Calculated properties

| compound | space group | system | theory | remark | result | expt. |
|---|---|---|---|---|---|---|
| Al1 As4 Ga3 In4 P4 | P1 | - | DFT (PBEsol) | - | directional harmonic mean hole mass ⟨1/mh*⟩⁻¹ 0.104 m₀; mixing energy relative to InGaPAs and InAlPAs in the I212121 structure 0.563 meV atom⁻¹ | - |
| In3 P1 Sb2 | P3m1 | (112̄0) surface, 9.1 Å thin film | DFT (PBE) | - | IP 4.76 eV | - |
| F6 Na2 Th1 | P6̄2m | (101̄0) surface, 5.2 Å thin film | r²SCAN+D4 | - | IP 8.01 eV | - |
| Bi1 S2 Se2 V1 | Pm | - | PBE+D3(BJ) | - | V/N 22.2 Å^3/atom | - |
| SiGe3 | P3m1 | Bi substituting for Si (site 2 of 2), under -0.75% of biaxial strain in the (0001) plane, 12.5% Bi | DFT-LDA | - | unit-cell parameter a 3.892 angstrom; unit cell dimension c 13.08 angstrom; average distance from the dopant site to its 4 nearest neighbors 2.653 angstrom; volume change per atom 1.358 % | - |
| Cu1 Li2 O2 | Immm | - | r2SCAN meta-GGA | - | theoretical band gap 0.00 eV | - |
| Cu3Ni | Pm-3m | - | EAM (force field) | - | enthalpy of mixing ΔH_mix with respect to pure Fm3̄m nickel and Fm3̄m copper 18.74 meV atom⁻¹ | - |
| CsCl-type LiAg | Pm-3m | - | WC | doubtful: it includes the strain energy of another functional's geometry | enthalpy of mixing ΔH_mix with respect to pure Im3̄m lithium and Im3̄m silver -216.2 meV atom⁻¹ | - |
| Bi1 Sb1 Te1 | P3m1 | (112̄0) surface, 8.8 Å thin film | DFT (PBEsol) | - | work function 4.11 eV | - |
| Ca1 Li2 | I4₁/amd | - | DFT-LDA | - | density of states N(E) averaged over approximately EF ± 0.4 eV 0.782 states/eV per atom | - |
| Pt1 Si1 Ti1 | Pnma | (010) surface, 7.6 Å thin film | HSEsol | - | theoretical band gap 0.00 eV | - |
| MoSi2-type Hf2Cu | I4/mmm | (110) surface, 4.4 Å film | DFT-LDA | - | work function 4.24 eV | - |
| CoTa2O6 | P42/mnm | - | HSE06 hybrid DFT | - | theoretical band gap 3.83 eV | band gap = 3.22 eV (trirutile, powder, UV-Vis diffuse reflectance) |
| As2 Ba1 Cr2 | I4/mmm | - | SevenNet-0 (machine-learned potential) | not the ground state | ΔEf -0.53 eV per atom | - |
| Hf2S3Se | Cm | - | PBE0@PBE | - | theoretical direct band gap 2.423 eV | - |
| InGaSSe | - | neutral Se vacancy in a sheet, 36-atom cell | optB86b-vdW | doubtful | IP 5.57 eV | - |
| MoSeTe | P63mc | S substituting for Se, 1 in 8 | PBE+D3(BJ) | - | unit-cell parameter a 3.377 angstrom; unit cell dimension c 13.13 angstrom; average distance from the dopant site to its 3 nearest neighbors 2.415 angstrom; volume change per atom -0.782 % | - |
| ordered In₀.₅Ga₀.₅N | R3m | Cd atom occupying an In lattice site, doped with 25% cadmium | DFT (PBEsol) | - | theoretical HOMO-LUMO gap 0.000 eV | - |
| W2Si3Ge | Amm2 | (010) surface, 6.9 Å film | DFT (PBE) | - | E_surf 2.05 J m⁻² | - |
| hexagonal MoP | - | (112̄0) surface, 6.5 Å thin film | DFT (PBE) | - | E_surf 2.31 J m⁻² | - |
| MgZn3Ge4O12 | C2 | - | DFT (PBEsol) | - | V/N 11.1 Å^3/atom | - |
| Hf1 S8 Sn3 | P1 | neutral Hf interstitial, 48-atom simulation cell | PBE+D3(BJ) | - | largest displacement of a host atom 3.556 angstrom | - |
| 2H-SnS2 | P-3m1 | sheet, 2 layers | PBE+D3(BJ) | doubtful: differences from other cells or methods may come from unequal k-meshes, smearings or other settings | directional harmonic mean hole mass ⟨1/mh*⟩⁻¹ 0.451 m₀ | - |
| Fe2 Lu1 | Fd3̄m | Zn atom occupying a Fe lattice site, substitution level 1/16 | LAK | doubtful | total spin magnetic moment of the cell 26.89 μB | - |
| wurtzite InSb | - | (112̄0) surface, 9.2 Å thin film | DFT (PBE) | - | electron affinity (EA) 3.70 eV | InSb (zincblende, F-43m): electron affinity = 4.59 eV (298 K) |
| WP | P-6m2 | - | revPBE | doubtful: it includes the strain energy of another functional's geometry | ΔEf -0.34 eV per atom | - |
| C3 Ge2 Si3 | Cmm2 | - | rSCAN | - | theoretical HOMO-LUMO gap 0.030 eV | - |
| Bi1 Pb1 | P4/mmm | (110) surface, 7.5 Å thin film | DFT (PBE) | - | work function 3.91 eV | - |
| YNbO4 | P21 | (001) surface, 5.3 Å film | DFT (PBEsol) | - | IP 3.62 eV | - |
| Ag2CO3 | P21/m | (001) surface, 15.0 Å film | RPBE | doubtful: it includes the strain energy of another functional's geometry | E_surf 0.32 J m⁻² | - |
| Ge2 Ir1 Ni1 | Pmn2₁ | (100) surface, 7.3 Å thin film | MACE-MPA-0 (machine-learned potential) | - | E_surf 1.37 J m⁻² | - |
| ZrTiSi4 | Amm2 | (010) surface, 3.6 Å film | DFT (PBE) | - | density of states N(E) averaged over approximately EF ± 0.2 eV 0.989 states/eV per atom | - |